| formula | space group | system | theory | remark | result | lab value |
|---|---|---|---|---|---|---|
| orthorhombic Li₂SiTe₃ | Imm2 | - | r2SCAN | - | ΔHf -0.62 eV atom⁻¹ | - |
| monoclinic Ni₃PdTi₂HfP₄ | Pm | - | PBEsol | - | Debye characteristic temperature from elastic data 475.0 K | - |
| γ-MoC | P6̄m2 | - | PBEsol | - | volume 10.1 A^3/atom | - |
| rhombohedral SnMgNa₂Cl₆ | R3 | - | PBEsol | - | volume 24.8 A^3/atom | - |
| rhombohedral Ga₃Fe₄Ge | R3 | - | r2SCAN | - | total magnetic moment per atom 1.03 Bohr magnetons per atom | - |
| tetragonal ordered Mg₀.₅Cd₀.₅Te | P4/mmm | - | HISS | - | Debye characteristic temperature from elastic data 244.9 K | - |
| tetragonal Hg₃Cr | I4/mmm | - | WC | not the ground state | total magnetic moment per atom 0.00 Bohr magnetons per atom | - |
| anticotunnite Mg₂Si | - | -1.6% uniaxial strain parallel to [001] | r2SCAN | - | longest Si bond length in the first coordination shell 3.062 Å; mean transverse strain ε_trans 0.345 % | - |
| tetragonal AgLiSO₄ | I4̄ | - | MACE-MPA-0 (machine-learned potential) | - | volume 14.8 A^3/atom | - |
| monoclinic CoFe₂Ni₃ | Cm | - | MEAM (force field) | - | compression modulus 188 GPa | - |
| triclinic Zn₃P₂O₈ | P1̄ | -1.5% uniaxial strain parallel to [010] | r2SCAN+D4 | - | calculated electronic band gap 4.02 eV | - |
| orthorhombic Cd₅ZnBa₅ | Amm2 | - | MS-B86bl | - | calculated electronic band gap 0.00 eV | - |
| KSeO4 | P-1 | - | PBEsol | - | volume 17.5 A^3/atom | - |
| tetragonal ordered Ba₀.₅Sr₀.₅TiO₃ | P4/mmm | same cell size and shape as BaSrZr₂O₆ | r2SCAN | - | average nearest-neighbor distance 2.261 Å; average Ti-site bond length (6 nearest neighbors) 2.089 Å | - |
| monoclinic RhNiCo₂W₂ | C2 | biaxial ε∥ = +1.6%, (001) plane | PBEsol | - | mean density of states in a window of roughly ±0.2 eV centred on EF 1.069 states/eV per atom; E(ε) − E(0) 10.74 meV atom⁻¹; mean in-plane stress σ∥ (positive = tensile) 8.309 GPa | - |
| monoclinic HgCs₂S₂ | C2/m | - | PBEsol | - | ΔHf -0.86 eV atom⁻¹ | - |
| monoclinic SnV₂HfS₈ | P2/m | ferromagnetic (001) sheets with alternating magnetization | SCAN+rVV10 | - | total magnetic moment per atom 0.00 Bohr magnetons per atom | - |
| rhombohedral MnCa₂Br₆ | R3̄ | - | rev-vdW-DF2 | - | volume 30.2 A^3/atom | - |
| tetragonal MoCrN₂ | P4/mmm | - | MACE-MPA-0 (machine-learned potential) | - | elastic constant C11 242.8 GPa; elastic constant C12 264.0 GPa; elastic constant C13 72.26 GPa; elastic constant C33 439.9 GPa; elastic constant C44 -9.89 GPa | - |
| orthorhombic NiCoRu₂Sr₄Si₄ | Aem2 | - | r2SCAN+rVV10 | - | ΔHf -0.54 eV atom⁻¹ | - |
| KRhF6 | R-3 | -1% biaxial strain in the (10-10) plane | PBEsol | - | total magnetic moment per atom 0.25 Bohr magnetons per atom | - |
| δ-AuSn | - | - | HSE06 | - | volume 23.0 A^3/atom | volume 22.35 Å³/atom (diffraction) |
| Na2MgCl2Br2 | Cmmm | - | PBEsol | - | Debye characteristic temperature from elastic data 223.9 K | - |
| MnCo3 | P-6m2 | on the lattice of WCo3 | OFR2 | - | total magnetic moment per atom 2.11 Bohr magnetons per atom | unstrained Co0.75Mn0.25 (alloy, Fm-3m): saturation moment per atom 0.5 μB (magnetisation) |
| Na2SeS | P63mc | - | PET-OMat-S (machine-learned potential) | - | volume 24.4 A^3/atom | - |
| monoclinic Sr₅N₂Se₂ | C2/m | biaxial ε∥ = -1.5%, (001) plane | r2SCAN | - | volume 26.1 A^3/atom | - |
| cubic AlPt₇ | Fm3̄m | - | GFN1-xTB (tight binding) | - | wavenumber of the lowest-lying optical phonon at the Brillouin zone centre (negative if imaginary) 77.03 cm⁻¹ | - |
| rhombohedral Cu₂Ni₂Co₃ | R3m | - | MS-B86bl | - | calculated electronic band gap 0.00 eV | - |
| orthorhombic SnPbTe₂ | Amm2 | - | PET-OMAD-S (machine-learned potential) | doubtful: it includes the strain energy of another functional's geometry | ΔHf -0.28 eV atom⁻¹ | - |
| rhombohedral Na₂CsP | R3m | - | SevenNet-0 (machine-learned potential) | - | Voigt–Reuss–Hill shear modulus 9.29 GPa; polycrystalline Young's modulus (Hill) 22.67 GPa; elastic constant C11 45.28 GPa; elastic constant C12 13.85 GPa; elastic constant C13 4.43 GPa; elastic constant C33 12.51 GPa | - |
| trigonal Pt₄VSi₅ | P3m1 | biaxial ε∥ = +1.6%, (0001) plane | SCAN+rVV10 | - | mean density of states in a window of roughly ±0.2 eV centred on EF 0.317 states/eV per atom; E(ε) − E(0) 8.235 meV atom⁻¹; mean in-plane stress σ∥ (positive = tensile) 5.505 GPa | - |
| monoclinic TaAgO₃ | C2/m | - | PBEsol | - | orientationally averaged effective hole mass (harmonic average) 1.285 m_0 | - |